{"compound": "C-type Nd2O3", "lab value": "Nd2O3 (P-3m1): bulk modulus 142 GPa (XRD under pressure)", "method": "DFT (r2SCAN)", "K_0 [GPa]": 133}